Computed values

Mn₂Pt₃ (space group I4/mmm, No. 139) by MACE-MPA-0 (machine-learned potential) (remark: not the ground state) -> elastic constant C44 91.93 GPa, Poisson's ratio (Hill average) 0.333, longitudinal speed of sound in a polycrystal 4.231 km/s, transverse speed of sound in a polycrystal 2.116 km/s, elastic Debye temperature 285.6 K
alpha-germanium selenide (space group Pnma, No. 62), -0.75% uniaxial deformation along [010] by HSE -> theoretical smallest direct gap 1.343 eV [measured: unstrained GeSe (Pnma): smallest direct gap = 1.15 eV (single crystal, room-temperature absorption)]
Ga2TeS (space group R3m), -1% uniaxial strain along [1-100] by HSE06+D3 -> volume 26.3 Å³/atom
Hf₃Zr₃PtSb₂ (space group P6̄2m, No. 189), (112̄0) plane strained biaxially by -1% by GGA-PBEsol -> density of states within about 0.2 eV of the Fermi level 0.573 states/eV per atom, energy relative to the unstrained cell 3.021 meV/atom, mean in-plane stress, positive in tension -2.341 GPa
Tl2NaLaF6 (space group I4/m) by r²SCAN -> theoretical smallest direct gap 4.388 eV
WMo₆ (space group C2/m, No. 12), (001) plane strained biaxially by +0.8% by r²SCAN -> lattice constant a 18.28 Å, lattice constant b 4.499 Å, lattice constant c 2.716 Å, density 11.35 g/cm³, mean distance to the nearest neighbour 2.716 Å, shortest distance from W to its first shell of neighbours 2.716 Å
Ba₃Mg₂Cu₂Sb₄ (space group P3̄m1, No. 164) by r²SCAN -> lattice constant a 4.683 Å, lattice constant c 17.75 Å, density 5.295 g/cm³, mean distance to the nearest neighbour 2.985 Å
SiGe (space group R3m, No. 160) by Tersoff (force field) -> volume 21.3 Å³/atom
Ba4Ga3Ge (space group Pmm2) by MACE-MPA-0 (machine-learned potential) -> formation energy -0.44 eV/atom
SrBi2O6 (space group P-31m), +2% uniaxial strain along [11-20] by DD-r2SCANH -> theoretical band gap 3.35 eV [measured: unstrained SrBi2O6 (P-31m): optical gap = 2.0 eV (diffuse reflectance)]
MgCu2WN4 (space group I-42m), +1.5% uniaxial strain along [100] by PET-MAD-S 1.6 (machine-learned potential) -> volume 11.8 Å³/atom
FeSi (iron monosilicide) (space group P6₃/mmc, No. 194), initially NiAs-type by WC (remark: doubtful) -> largest spin moment on one atom 0.340 μB
Fe₂NiPd (space group P4/mmm, No. 123) by r²SCAN -> magnetic moment 1.75 μB/atom
HfSeH₂ (space group R3m, No. 160) by MACE-MPA-0 (machine-learned potential) -> shear modulus (Hill average) 74.85 GPa, Young's modulus (Hill average) 172.6 GPa, elastic constant C11 195.3 GPa, elastic constant C12 45.31 GPa, elastic constant C13 16.35 GPa, elastic constant C33 201.1 GPa
Ga5Al3As8 (space group R3m), R3m order with 38% unlike pairs by GGA-PBEsol -> theoretical band gap 0.70 eV
2H-tungsten disulfide by HSE06+D3 -> lattice constant a 3.143 Å, lattice constant c 12.60 Å, density 7.639 g/cm³, mean distance to the nearest neighbour 2.391 Å, shortest distance from W to its first shell of neighbours 2.391 Å, longest distance from W to its first shell of neighbours 2.391 Å [measured: a = 3.153, c = 12.323 Å (2H), density = 7.6 g/cm³]
FePdS2 (space group P-6m2), on the lattice of VPdS2 by HSE -> density of states within about 0.2 eV of the Fermi level 0.260 states/eV per atom, spin polarisation near the Fermi level 54.64 %, shear modulus (Hill average) 39.40 GPa, Young's modulus (Hill average) 104.2 GPa, elastic constant C11 123.3 GPa, elastic constant C12 50.28 GPa
CuZnP2O7 (space group C2/c) by SevenNet-l3i5 (machine-learned potential) -> highest zone-centre vibration of the computed cell 1088 cm⁻¹, energy relative to the C2 order -1.659 meV/atom
FeCo2Ga (space group Fm-3m) by GGA-PBEsol -> bulk modulus 217 GPa
BaSrCa₂Zn₄Si₄ (space group C2/m, No. 12) by r²SCAN -> volume 23.2 Å³/atom
Fe₅RuPd₄ (space group Cmmm, No. 65), (100) plane strained biaxially by -1% by r²SCAN -> theoretical band gap 0.00 eV
Rh₃Zn₂As (space group P3̄m1, No. 164) by GGA-PBEsol -> formation energy -0.42 eV/atom
CrFe₅Pt (space group R3m, No. 160) by GGA-PBEsol -> theoretical band gap 0.00 eV
Al₂Se₃ (aluminum selenide) (space group I4₁md, No. 109) by TASK -> hole mass (harmonic mean over directions) 0.711 m_e